Simulation summary

Fe2Co3 (R-3m)
functional: DFT (r2SCAN)
interband contribution to ε_2 at 0.5 eV: 26
interband contribution to ε_2 at 0.75 eV: 26
interband contribution to ε_2 at 1 eV: 20
interband contribution to ε_2 at 1.25 eV: 14
interband contribution to ε_2 at 1.5 eV: 13
interband contribution to ε_2 at 2 eV: 14

Zr8Co2Ni (C2/m)
functional: DFT (r2SCAN)
volume scaling exponent of the magnetic moment: 5.04
bulk modulus under hydrostatic loading: 109 GPa

C16H14O7 (P-1)
functional: r²SCAN+rVV10
nearest-neighbour C–H distance: 1.08 Å
nearest-neighbour C–O distance: 1.21 Å
C–C nearest-neighbor distance: 1.37 Å

KMnScS3 (Cmcm)
functional: DFT (r2SCAN)
Néel temperature: 169 K
MFA critical temperature T_c: 392 K
θ_CW: -518 K
spin wave (SW) bandwidth W_SW: 50 meV
speed of the fastest magnons: 29 km s⁻¹

C18H16CoN6O2S2 (P-1)
functional: r²SCAN+rVV10
V/N: 10 Å^3/atom
measured: volume = 10.66 Å³/atom (173 K, diffraction)

C18H33N3O5 (P1)
functional: r²SCAN+rVV10
average electron effective mass: 7.70 m_e

V4MoFe3 (Pmmm)
functional: DFT (r2SCAN)
V_zz(Mo): -5.65 ×10²¹ V/m²
molybdenum electric field gradient (EFG) asymmetry parameter: 0.45
Mo quadrupolar coupling magnitude: 3.01 MHz
max. NQR freq. (Mo): 0.869 MHz

GeTaF7 (P2_1/m)
functional: hybrid DFT (HSE06)
calculated band gap E_g: 5.9 eV